Computed values

compound & space group & theory & remark & result & experiment \\
\hline
YNb$_{4}$N$_{6}$ (yttrium niobium nitride) & Cmcm, no. 63 & r2SCAN & - & electronic density of states at the Fermi level N(E$_{F}$) 0.20 per eV per atom & - \\
YIrIn2 & Cmcm & r2SCAN & - & mean imaginary part of the interband dielectric function from 800 to 2500 nm 26 & - \\
Pd$_{9}$CuSb$_{2}$ (palladium copper antimonide) & P4/mmm, no. 123 & r2SCAN & - & atomic volume 16 Å^3/atom & - \\
Cs$_{2}$SiOSe$_{2}$ & C2/m, no. 12 & r2SCAN+rVV10 & - & effective mass of electrons at an angle of 3° to [10−1] 0.28 m_0; effective mass of electrons at an angle of 23° to [101] 0.36 m_0; effective mass of electrons along the crystallographic b axis 0.56 m_0 & - \\
Ce2CoIn8 & P4/mmm & r2SCAN & - & atomic volume 24 Å^3/atom & volume 23.98 Å³/atom (diffraction) \\
FeIn$_{2}$SbO$_{7}$ & Imma, no. 74 & r2SCAN+U shifted to the HSE06 gap & - & static refractive index n(0) 2.10; high-frequency relative permittivity 4.42; 589 nm refractive index 2.18; optical birefringence (λ → ∞) 0.009; optical birefringence at 589 nm 0.021; direct absorption onset at α = 1 μm⁻¹ 3.05 eV & - \\
Sr2ZnAs2 & Cmc21 & r2SCAN+rVV10 & - & average Bader charge of Sr 1.41 e; average Bader charge of Zn 0.35 e; average Bader charge of As -1.58 e & - \\
Ca$_{2}$V$_{2}$O$_{7}$ (calcium vanadium oxide) & P-1, no. 2 & r2SCAN & - & modulus of rigidity 41.8 GPa; modulus of elasticity in tension 106 GPa; Poisson's ratio 0.27; volumetric mass density 3.38 g/cm3; hydrostatic bulk modulus 68.4 GPa; A^U 1.2 & - \\
TlBiSe$_{2}$ (thallium bismuth selenide) & R-3m, no. 166 & r2SCAN+rVV10 & - & conduction-band effective mass 0.15 m_0 & - \\
Yb$_{3}$Al$_{5}$O$_{12}$ garnet & - & r2SCAN & - & Yb 5d orbital occupancy per atom 1.1; occupied Yb 5d band centre relative to the VBM -3.25 eV; Yb 4f orbital occupancy per atom 13.1; occupied Yb 4f band centre relative to the VBM -1.16 eV; Al 3p orbital occupancy per atom 0.7; occupied Al 3p band centre relative to the VBM -3.80 eV & - \\
K3Li(SeO4)2 & P-3m1 & r2SCAN & - & average Bader charge of K 0.87 e; average Bader charge of Li 0.94 e; average Bader charge of Se 2.94 e; average Bader charge of O -1.18 e & - \\
Y-Cu-Ga compound Y$_{2}$CuGa$_{3}$ & Fmmm, no. 69 & r2SCAN & - & Y 4d PDOS at E$_{F}$ (states/eV/Y atom) 0.81; Cu 3d PDOS at E$_{F}$ (states/eV/Cu atom) 0.13; Ga 4s PDOS at E$_{F}$ (states/eV/Ga atom) 0.011; Ga 4p PDOS at E$_{F}$ (states/eV/Ga atom) 0.29 & - \\
CeCoPa$_{2}$O$_{8}$ (cerium cobalt protactinium oxide) & P2/m, no. 10 & r2SCAN+U & - & E(VB) − E(VB−1) in the spin channel of the valence-band maximum 0.08 eV & - \\
C8H6ClI & P1 & r2SCAN+rVV10 & - & m*$_{DOS}$ (electrons) 4.2 m_0; CB effective density of states at 300 K 2.2e+20 cm⁻³; ΔE to next CB 0.01 eV; effective hole mass 3.5 m_0; hole density-of-states effective mass 4.2 m_0; N$_{v}$ at 300 K 2.2e+20 cm⁻³ & - \\
Zn$_{2}$TcBr$_{8}$ (zinc technetium bromide) & C2/m, no. 12 & r2SCAN+rVV10 & - & m*$_{DOS}$ (electrons) 11 m_0; CB effective density of states at 300 K 9.4e+20 cm⁻³; energy offset of the next same-spin conduction band 0.04 eV; effective hole mass 2.4 m_0; hole density-of-states effective mass 4.0 m_0; N$_{v}$ at 300 K 2e+20 cm⁻³ & - \\
Ba2CaF8 & Cm & r2SCAN & - & K/G 2.25; compressional wave velocity 4.38 km/s; transverse acoustic velocity 2.31 km/s; average acoustic velocity 2.59 km/s; Debye temperature 310 K; κ$_{L}$,min 0.81 W/mK & - \\
NbFeGe (niobium iron germanide) & Amm2, no. 38 & r2SCAN & - & elastic stiffness constant C$_{11}$ 232 GPa; elastic stiffness constant C$_{12}$ 149 GPa; elastic stiffness constant C$_{13}$ 132 GPa; elastic stiffness constant C$_{22}$ 273 GPa; elastic stiffness constant C$_{23}$ 110 GPa; elastic stiffness constant C$_{33}$ 271 GPa & - \\
C$_{9}$H$_{10}$N$_{2}$O$_{4}$S & P2$_{1}$, no. 4 & HSE06 & - & computed band gap E$_{g}$ 4.6 eV & - \\
CaCu$_{6}$Ge$_{2}$ (calcium copper germanide) & P4/mmm, no. 123 & r2SCAN & - & average volume of calcium atoms by Bader partitioning 13.5 Å^3; average volume of copper atoms by Bader partitioning 13.0 Å^3; average volume of germanium atoms by Bader partitioning 20.4 Å^3 & - \\
BaSr(SO$_{4}$)$_{2}$ & P-3m1, no. 164 & r2SCAN+SOC & - & spin splitting of the valence band 0.00 meV; VB spin-splitting coefficient α 0.00 eV Å; conduction-electron spin splitting 0.00 meV; conduction-band spin-splitting constant α 0.00 eV Å & - \\
Ca-Mg-Rh compound CaMg$_{3}$Rh & P2$_{1}$/m, no. 11 & r2SCAN & elastically unstable & elastic stiffness constant C$_{11}$ 73.8 GPa; elastic stiffness constant C$_{12}$ 19.1 GPa; elastic stiffness constant C$_{13}$ 30.9 GPa; elastic stiffness constant C$_{22}$ 74.6 GPa; elastic stiffness constant C$_{23}$ 23.7 GPa; elastic stiffness constant C$_{33}$ 79.8 GPa & - \\
Cs$_{3}$KAg$_{2}$As$_{2}$ (cesium potassium silver arsenide) & Pm, no. 6 & r2SCAN+rVV10 & - & energy separation ΔE to the next valence band 0.35 eV & - \\
Hf-Ti-Mn compound HfTi$_{4}$Mn$_{5}$ & P4/mmm, no. 123 & r2SCAN & - & reflectance dip wavelength 530 nm; reflectance at the dip minimum 41 % & - \\
Ag2InSe2S & Cc & r2SCAN+rVV10 & - & Ag 4d orbital occupancy per atom 9.7; barycentre of the filled part of the Ag 4d band referenced to the Fermi energy -3.55 eV; In 5s orbital occupancy per atom 1.0; barycentre of the filled part of the In 5s band referenced to the Fermi energy -6.27 eV; In 5p orbital occupancy per atom 1.6; Se 4p orbital occupancy per atom 4.6 & - \\